First-principles data

MnCrB8 in P2/m, monoclinic by PET-OMat-S (machine-learned potential) → arithmetic mean of the Voigt and Reuss shear moduli 231.4 GPa, Hill-averaged Young's modulus 536.0 GPa
CuS in P4_2/mmc, tetragonal by GGA-PBEsol → D(E) averaged from about 0.2 eV below to about 0.2 eV above EF 0.382 states/eV per atom, avg. Fermi velocity vF 6.384 10⁵ m/s
NbTaLa2O8 in P2, monoclinic by LAK → me* 2.39 mₑ
LuNi5 in P6/mmm, +1% uniaxial strain along [1-100] by GGA-PBE → magnetization M 0.26 μ_B/atom
SrPbZr2O6 in P4/mmm by PBE0@PBE → calculated minimum direct band gap 5.280 eV
LiCa2LaTi4O12 in I4/mmm, at 4 GPa by PBE+U → me* 0.62 mₑ
Sr3Nb2S7 in C2/m, at 1 GPa by rev-vdW-DF2 (remark: doubtful) → D(E) averaged from about 0.4 eV below to about 0.4 eV above EF 0.269 states/eV per atom
InYN2 in Cm, monoclinic, +1.2% biaxial strain in the (010) plane by GGA-PBEsol → lattice constant a 17.44 Å, unit-cell parameter b 3.372 Å, c-axis lattice parameter 5.916 Å, density ρ 7.045 g cm⁻³, average nearest-neighbor distance 2.350 Å, minimum first-shell distance around Y 2.360 Å
SnHgS2 in P4mm by rev-vdW-DF2 → D(E) averaged from about 0.2 eV below to about 0.2 eV above EF 0.191 states/eV per atom, avg. Fermi velocity vF 8.601 10⁵ m/s
CuSnO2, 2D slab, +1.2% uniaxial strain in its plane, at right angles to a shortest lattice vector by revPBE+D3(BJ)+U (remark: doubtful) → WF 5.12 eV
Sn2Si6C7Ge in P3m1, trigonal by GGA-PBEsol → volume per atom 12.7 Å3/atom
MoSeTe in P-6m2, hexagonal, +1.2% biaxial strain in the (0001) plane by DFT-LDA → calculated minimum direct band gap 0.617 eV
gamma-GaSe by r²SCAN+D3(BJ) → hole eff. mass (directional harmonic avg.) 0.314 mₑ; vs experiment: GaSe (phase not stated): hole mass 0.5 m_e (density-of-states, approximate value, p-type, Hall constant)
Zn5Pt3 in Pmm2, orthorhombic by GGA-PBE → D(E) averaged from about 0.2 eV below to about 0.2 eV above EF 0.329 states/eV per atom
Ga3NAs2 in P3m1 by PET-OMAD-S (machine-learned potential) → bulk modulus B0 82 GPa
CuNd2O4 in I4/mmm, tetragonal, +0.75% biaxial strain in the (001) plane by CHGNet 0.3.0 (machine-learned potential) → volume per atom 14.0 Å3/atom; vs experiment: unstrained CuNd2O4 (I4/mmm): volume 13.53 Å³/atom (diffraction)
Al2Co in I4/mmm, tetragonal by GGA-PBEsol → volume per atom 12.6 Å3/atom
MgTlGe in P63mc by GGA-PBE → D(E) averaged from about 0.2 eV below to about 0.2 eV above EF 0.435 states/eV per atom
Co3MoGe4 in R3, rhombohedral by GGA-PBEsol → density ρ 8.980 g cm⁻³, average nearest-neighbor distance 2.379 Å, lattice constant a 6.636 Å, c-axis lattice parameter 8.194 Å, ⟨d⟩ from the Co site to its 13 NNs 2.686 Å
Ba2YNbO6 in Fm-3m by PET-OMAD-S (machine-learned potential) (remark: without LO-TO splitting) → highest-frequency Γ mode without LO–TO splitting 788 cm-1; vs experiment: highest zone-centre phonon 806 cm⁻¹ (powder, Raman)
Sn5S3Se7 in Cm, +6.75% shear strain between [010] and [100] by LAK → calculated E_gap 0.93 eV
TaSiC2 in Pmm2 by r²SCAN (remark: doubtful: it includes the strain energy of another functional's geometry) → E_form 0.46 eV per atom
ordered In0.5Ga0.5Te in I222, orthorhombic, -1% biaxial strain in the (100) plane by GGA-PBE → d_max from In to its first coordination shell 3.557 Å, strain perpendicular to the (100) plane 0.404 %
PbCsIClBr in Pmmm, orthorhombic, +1.5% shear strain between [010] and [100] by GGA-PBEsol → hole eff. mass (directional harmonic avg.) 0.140 mₑ, strain energy 0.180 meV per atom, shear stress 0.092 GPa
zincblende AlSb by r²SCAN → one-third of the trace of the high-frequency dielectric tensor 10.36; vs experiment: electronic permittivity 9.88 (zincblende, 300 K)
CuCoFe2 in I4/mmm, tetragonal by GGA-PBEsol → magnetization M 1.66 μ_B/atom
K2O6BrCl in R3m, rhombohedral, +3.6% uniaxial strain along [1-100], other dimensions held by DFT-LDA → calculated minimum direct band gap 4.262 eV
ordered Sc0.5Al0.5N in R-3m, rhombohedral, -1% biaxial strain in the (11-20) plane by vdW-DF-cx → minimum optical phonon frequency ω_min at the Γ point (imaginary modes negative) 231.5 cm-1
Cs2BrI in P4/mmm, -1% biaxial strain in the (001) plane by DFT-LDA → one-third of the trace of the high-frequency dielectric tensor 3.207
ordered Hf0.5Ti0.5I4 in P2, monoclinic by HSE → calculated E_gap 1.87 eV
MoOS in P4/nmm, tetragonal, on the lattice of ZrOS by GGA-PBE → D(E) averaged from about 0.2 eV below to about 0.2 eV above EF 1.268 states/eV per atom
TlAgZrMg in F-43m, cubic by PET-OMat-S (machine-learned potential) (remark: without LO-TO splitting) → highest-frequency Γ mode without LO–TO splitting 194 cm-1